- Heusler ScNi2Sn: PET-OMAD-S (machine-learned potential) (remark: without LO-TO splitting) maximum zone-center phonon frequency (no LO-TO splitting) 247 1/cm
- niobium carbide (NbC) (P-6m2, hexagonal): GGA-PBEsol (remark: without LO-TO splitting) maximum zone-center phonon frequency (no LO-TO splitting) 515 1/cm [expt.: NbC (Fm-3m): zone-centre TO phonon = 17 THz (zone-centre optical mode, TO and LO not distinguished)]
- ordered ZnSe0.5Te0.5 (P-4m2, tetragonal), uniaxial strain ε = +1% along [001]: GGA-PBEsol (remark: without LO-TO splitting) maximum zone-center phonon frequency (no LO-TO splitting) 196 1/cm
- LiPtIn2 (Fm-3m, cubic): DFT-LDA (remark: without LO-TO splitting) maximum zone-center phonon frequency (no LO-TO splitting) 305 1/cm
- Al4AsBi3 (P-4m2, tetragonal): GGA-PBEsol (remark: without LO-TO splitting) maximum zone-center phonon frequency (no LO-TO splitting) 321 1/cm
- lithium oxide (Li2O) (Fm-3m, cubic), at a pressure of 4 GPa: GGA-PBEsol (remark: without LO-TO splitting) maximum zone-center phonon frequency (no LO-TO splitting) 563 1/cm [expt.: Li2O (antifluorite, Fm-3m) at ambient pressure: highest zone-centre phonon = 520 cm⁻¹ (powder, Raman spectroscopy)]
- CuRh (P-3m1): GGA-PBEsol (remark: without LO-TO splitting) maximum zone-center phonon frequency (no LO-TO splitting) 260 1/cm
- Cu2InScO4 (R-3m, rhombohedral): GGA-PBEsol (remark: without LO-TO splitting) maximum zone-center phonon frequency (no LO-TO splitting) 731 1/cm
- rocksalt titanium nitride (Fm-3m, cubic): SevenNet-l3i5 (machine-learned potential) (remark: without LO-TO splitting) maximum zone-center phonon frequency (no LO-TO splitting) 486 1/cm
- HfTi2C3 (P-3m1, trigonal): SevenNet-0 (machine-learned potential) (remark: without LO-TO splitting) maximum zone-center phonon frequency (no LO-TO splitting) 638 1/cm
- AuY (Pm-3m), on the lattice of MgY: GGA-PBEsol (remark: without LO-TO splitting) maximum zone-center phonon frequency (no LO-TO splitting) 40 1/cm
- zinc-blende BeS (F-43m), +3% uniaxial strain along [111]: GGA-PBE (remark: without LO-TO splitting) maximum zone-center phonon frequency (no LO-TO splitting) 554 1/cm
- SrHgO2 (R-3m, rhombohedral): PET-OMAD-S (machine-learned potential) (remark: without LO-TO splitting) maximum zone-center phonon frequency (no LO-TO splitting) 646 1/cm
- WSiC2 (R3m, rhombohedral): MACE-MPA-0 (machine-learned potential) (remark: without LO-TO splitting) maximum zone-center phonon frequency (no LO-TO splitting) 699 1/cm
- MgCdS2 (P3m1), +1.5% uniaxial strain along [0001]: GGA-PBEsol (remark: without LO-TO splitting) maximum zone-center phonon frequency (no LO-TO splitting) 326 1/cm
- RuIr (P4/mmm): DFT-LDA (remark: without LO-TO splitting) maximum zone-center phonon frequency (no LO-TO splitting) 179 1/cm
- GaAl2P2N (I-4m2, tetragonal): PET-OMat-S+D3(BJ) (machine-learned potential) (remark: without LO-TO splitting) maximum zone-center phonon frequency (no LO-TO splitting) 513 1/cm
- beta-HgS (F-43m): PET-OMAD-S (machine-learned potential) (remark: without LO-TO splitting) maximum zone-center phonon frequency (no LO-TO splitting) 169 1/cm [expt.: HgS (F-43m): highest zone-centre phonon = 177 cm⁻¹ (film, optical spectra)]
- zinc sulfate (ZnSO4) (I-4, tetragonal): GGA-PBEsol (remark: without LO-TO splitting) maximum zone-center phonon frequency (no LO-TO splitting) 1064 1/cm
- Heusler LiAg2Sn (Fm-3m): GGA-PBEsol (remark: without LO-TO splitting) maximum zone-center phonon frequency (no LO-TO splitting) 288 1/cm
- rock-salt HfC (Fm-3m): GGA-PBEsol (remark: without LO-TO splitting) maximum zone-center phonon frequency (no LO-TO splitting) 454 1/cm
- strontium chloride (SrCl2) (Pnnm, orthorhombic): GGA-PBEsol (remark: without LO-TO splitting) maximum zone-center phonon frequency (no LO-TO splitting) 230 1/cm
- B2NP (P3m1, trigonal): GGA-PBEsol (remark: without LO-TO splitting) maximum zone-center phonon frequency (no LO-TO splitting) 976 1/cm
- chalcopyrite lithium gallium telluride (I-42d, tetragonal): PET-OMAD-S (machine-learned potential) (remark: without LO-TO splitting) maximum zone-center phonon frequency (no LO-TO splitting) 325 1/cm [expt.: highest zone-centre phonon = 340 cm⁻¹ (Raman and infrared spectra)]